Computed values

Task: estimate the r2SCAN+D3(BJ) result for trigonal WHfS2Te2 (P-3m1) (under biaxial strain of -1% in the (0001) plane).
Answer: strain normal to the (0001) plane 0.442 %

Task: estimate the SevenNet-0 (machine-learned potential) result for tetragonal Rb2CaH4 (I4/mmm).
Answer: volume 22 Å³ per atom
In experiments on Rb2CaH4 (I4/mmm), the volume is 21.57 Å³/atom (diffraction).

Q: What does PBEsol give for CaPd6Bi (Cmmm) (P4/mmm order)?
A: The volume is 17 Å³ per atom.

Q: What does PBEsol give for tetragonal ordered Ga0.8Al0.2P (I-4m2)?
A: The formation energy is -0.4 eV per atom.

Q: What does r2SCAN give for cubic Cu4HF3 (Pm-3m)?
A: The mean electron effective mass is 0.53 electron masses.

Q: What does PBEsol give for Ta5Al6 (Cmmm)?
A: The volume is 16 Å³ per atom.

Q: What does r2SCAN+rVV10 give for tetragonal WAl8 (I4/mmm) (under biaxial strain of -1% in the (001) plane)?
A: The density of states within about 0.2 eV of the Fermi level is 0.465 states/eV per atom, the energy relative to the unstrained cell is 1.966 meV/atom and the mean in-plane stress, positive in tension is -2.004 GPa.

Q: What does MACE-MPA-0 (machine-learned potential) give for rhombohedral KInO2 (R-3m)?
A: The volume is 18 Å³ per atom.

Q: What does HSE06 give for cubic Co2P (Fm-3m)?
A: The volume is 11 Å³ per atom.
In the lab, Co2P (Pnma) shows a volume of 10.92 Å³/atom (diffraction).

Task: estimate the MS-PBEl result for cubic CdSnBi2 (Fm-3m) (at 3 GPa).
Answer: density of states within about 0.2 eV of the Fermi level 0.551 states/eV per atom and mean Fermi velocity 9.151 10⁵ m/s

Task: estimate the TM result for rhombohedral MgGeN2 (R-3m) (+0.5% [1-100] uniaxial strain).
Answer: volume 9 Å³ per atom

Q: What does PBEsol give for monoclinic Pt2PdNi3 (P2/m)?
A: The net magnetic moment is 0.5 μB per atom.

Q: What does r2SCAN give for monoclinic CoCu7 (P2/m) (fixed AgCu7 cell)?
A: The density of states within about 0.2 eV of the Fermi level is 0.362 states/eV per atom, the spin polarisation near the Fermi level is -25.31 % and the largest spin moment on one atom is 1.853 μB.

Task: estimate the MACE-MPA-0 (machine-learned potential) result for tetragonal K2CdGeO4 (I-4).
Answer: elastic constant C44 27.50 GPa, Poisson's ratio (Hill average) 0.354, longitudinal speed of sound in a polycrystal 4.194 km/s, transverse speed of sound in a polycrystal 1.992 km/s and elastic Debye temperature 255.7 K

Q: What does r2SCAN give for tetragonal Y2Mn3CoSi4 (P-4m2)?
A: The formation energy is -0.7 eV per atom.

Q: What does MACE-MPA-0 (machine-learned potential) give for rhombohedral Ba2CdB2O6 (R-3m)?
A: The volume is 14 Å³ per atom.